{"compound": "ZrTaC2", "space_group": "P4/mmm", "system": "(001)-plane biaxial strain: +0.8%", "method": "DFT (PBE)", "computed bandgap [eV]": 0.00}
{"compound": "PbSi3Ge4", "space_group": "P3m1", "method": "PET-MAD-S 1.6 (machine-learned potential)", "volume per atom [A^3/atom]": 23.9}
{"compound": "GaN", "space_group": "Fmm2", "system": "under an applied pressure of 1.5 GPa", "method": "GFN1-xTB (tight binding)", "volume per atom [A^3/atom]": 13.6, "expt.": "GaN (P63mc) at ambient pressure: volume = 11.52 Å³/atom (diffraction)"}
{"compound": "Ge3Si3N8", "space_group": "R3", "method": "DFT (PBEsol)", "CBM effective mass [mₑ]": 0.35}